DFT results

Experimentally, Cu2ZnSnSe4 (I-4) has a band gap of 1.0 eV. Calculations on kesterite Cu2ZnSnSe4 (I-4) with r²SCANh (remark: doubtful) yield a calculated width of the largest electronic gap close to EF of 0.641 eV. With HSE06, we obtain for Hf2Ti2Ni4SiGe3 (Cm) a mixing energy relative to HfTiNi₂Si₂ and HfTiNi₂Ge₂ in the R3m structure of 3.285 meV per atom. With GGA-PBEsol, we obtain for a N atom occupying an O lattice site (site 1 of 3) in double perovskite Ca₂AlTaO₆ (on 1 of 24 sublattice sites) a ΔE_sub of 5.47 eV. With PET-MAD-S 1.6 (machine-learned potential), we obtain for orthorhombic intermetallic La₃Pt₄Ga₄ (#71) a Debye characteristic temperature from elastic data of 152.3 K. With SevenNet-l3i5 (machine-learned potential), we obtain for FeCo2Pd2Pt (Cm) a V/N of 13.6 Å³ per atom. With HSE06, we obtain for a Ru atom occupying a Rh lattice site in triclinic intermetallic Sr₅RhAg₂ (#2) (on 1 of 4 sublattice sites) a density of states within about 0.4 eV of the Fermi energy of 0.529 states/eV per atom. Experimentally, Mo2C (phase not stated) has a work function of 4.74 eV. Calculations on the (110) surface of Mo2C (Pbcn) (3.7 Å film) with GGA-PBEsol yield a workfunction of 3.66 eV. Calculations on trigonal cesium calcium indium bromide (CsCaInBr₆) (#149) with HSE06 yield a calculated Eg of 4.10 eV.